Compound  Space group  System  Functional  Remark  Result  lab value
RbAlO2 (rubidium aluminate)  #33  -  DFT (PBE)  -  lattice constant a 5.689 Å; lattice constant b 7.957 Å; lattice constant c 5.704 Å; density 3.716 g/cm³; mean distance to the nearest neighbour 2.067 Å; shortest distance between two atoms 1.773 Å  -
Co3Ni2Si10  P-1  Au substituting for Ni, 1 in 4  DFT (PBE)  -  lattice constant a 3.833 Å; lattice constant b 6.647 Å; lattice constant c 8.653 Å; mean distance from the doped site to its 8 nearest neighbours 2.531 Å; change in volume per atom 3.464 %  -
AuBe5-type LuCu5  -  Pd atom occupying a Cu lattice site (16-fold site), 1 of 20 replaced  DFT (PBE)  -  lattice constant a 7.004 Å; mean distance from the doped site to its 16 nearest neighbours 2.942 Å; change in volume per atom 0.355 %  -
VCrSe2 (vanadium chromium selenide)  #164  -  DFT (PBEsol)  not the ground state  lattice constant a 3.631 Å; lattice constant c 5.802 Å; density 6.539 g/cm³; mean distance to the nearest neighbour 2.548 Å; shortest distance between two atoms 2.547 Å  -
Ga3AlAs4  P3m1  Sn substituting for Al, 1 in 4  DFT (PBE)  -  lattice constant a 4.107 Å; lattice constant c 13.38 Å; mean distance from the doped site to its 4 nearest neighbours 2.666 Å; change in volume per atom 2.295 %  -
scheelite-type SrMoO4  I41/a  V substituting for Mo, 1 in 4  DFT (PBE)  -  lattice constant a 5.440 Å; lattice constant c 12.25 Å; mean distance from the doped site to its 4 nearest neighbours 1.733 Å; change in volume per atom -0.642 %  -
Cd2AsP3  #5  In atom occupying a Cd lattice site, 1 of 8 replaced  DFT (PBEsol)  -  lattice constant a 9.055 Å; lattice constant b 7.555 Å; lattice constant c 4.562 Å; mean distance from the doped site to its 4 nearest neighbours 2.680 Å; change in volume per atom 1.176 %  -
Sn2GeSi  Pmm2  under +0.5% of biaxial strain in the (001) plane ({001} on the underlying tetragonal axes)  DFT-LDA  -  lattice constant a 4.213 Å; lattice constant b 4.266 Å; lattice constant c 6.001 Å  -
loellingite iron diarsenide  -  Si atom occupying an As lattice site, 1 of 16 replaced  DFT (PBEsol)  -  lattice constant a 5.267 Å; lattice constant b 5.900 Å; lattice constant c 2.827 Å; mean distance from the doped site to its 4 nearest neighbours 2.369 Å; change in volume per atom -0.420 %  -
rhombohedral CsGeBr3  R3m  -  DFT (PBEsol)  -  lattice constant a 7.738 Å; lattice constant c 9.552 Å  a = 7.905, c = 9.976 Å (powder X-ray diffraction)
W2SSe3  #12  -  r2SCAN+D3(BJ)  -  lattice constant a 26.43 Å; lattice constant b 3.266 Å; lattice constant c 5.652 Å; density 8.855 g/cm³; mean distance to the nearest neighbour 2.466 Å; β of the conventional cell 101.9 °  -
GaAl3N4 (gallium aluminum nitride)  #8  biaxial ε_∥ = -2.25% in (001) ∥ {10-11}_hex of the parent lattice  DFT (PBEsol)  -  lattice constant a 11.19 Å; lattice constant b 3.060 Å; lattice constant c 5.453 Å  -
SrMg2N2 (strontium magnesium nitride)  #164  -  DFT (PBE)  -  lattice constant a 3.639 Å; lattice constant c 6.397 Å  a = 3.622, c = 6.359 Å
Pb (elemental lead)  -  film, in (0001) orientation,, thickness ≈ 15 Å  DFT (PBEsol)  -  lattice constant a 3.441 Å; mean distance to the nearest neighbour 3.428 Å; height between the outermost atoms 11.51 Å  -
Mn6Ni16P7  Fm-3m  Cl substituting for P (site 1 of 2), 1 in 7  DFT (PBEsol)  -  lattice constant a 10.86 Å; mean distance from the doped site to its 8 nearest neighbours 2.228 Å; change in volume per atom 0.709 %  -
LiNaS (lithium sodium sulfide)  #216  -  DFT (PBE)  -  lattice constant a 6.207 Å; density 1.722 g/cm³; mean distance to the nearest neighbour 2.688 Å; mean distance from Na to its 4 nearest neighbours 2.688 Å  -
ScPdSb (scandium palladium antimonide)  -  film, in (110) orientation,, slab thickness of about 9 Å, surface indexed in the ordered cell  DFT (PBEsol)  -  lattice constant a 4.446 Å; lattice constant b 6.288 Å; mean distance to the nearest neighbour 2.647 Å; height between the outermost atoms 6.951 Å  -
GaAlP2 (gallium aluminum phosphide)  #160  -  DFT (PBEsol)  -  lattice constant a 3.857 Å; lattice constant c 18.90 Å  -
Sn2S3Se  #12  As atom occupying a S lattice site (site 2 of 3), 8.33% As-doped  PBE+D3(BJ)  -  lattice constant a 24.55 Å; lattice constant b 3.730 Å; lattice constant c 6.370 Å; mean distance from the doped site to its 3 nearest neighbours 2.733 Å; change in volume per atom 0.504 %  -
Cd2ZnS2Se  #119  -  r2SCAN meta-GGA  -  lattice constant a 4.080 Å; lattice constant c 17.58 Å  -
Ti2Ni2GeSi  #31  -  DFT (PBEsol)  -  lattice constant a 3.665 Å; lattice constant b 6.147 Å; lattice constant c 7.011 Å; density 6.599 g/cm³; mean distance to the nearest neighbour 2.395 Å; shortest distance between two atoms 2.296 Å  -
Ga4Se3S  #156  Sn atom occupying a Ga lattice site (site 4 of 4), 1 of 16 replaced  PBE+D3(BJ)  -  lattice constant a 3.767 Å; lattice constant c 15.79 Å; mean distance from the doped site to its 4 nearest neighbours 2.682 Å; change in volume per atom 1.526 %  -
Ti2Mo2CN  #119  -  DFT (PBEsol)  -  lattice constant a 4.196 Å; lattice constant c 8.420 Å; density 7.027 g/cm³; mean distance to the nearest neighbour 2.014 Å; shortest distance between two atoms 1.992 Å  -
GeSi2N4  #6  Al atom occupying a Ge lattice site (site 2 of 2), 1 of 4 replaced  DFT (PBEsol)  -  lattice constant a 7.763 Å; lattice constant b 2.964 Å; lattice constant c 7.769 Å; mean distance from the doped site to its 4 nearest neighbours 1.818 Å; change in volume per atom 0.241 %  -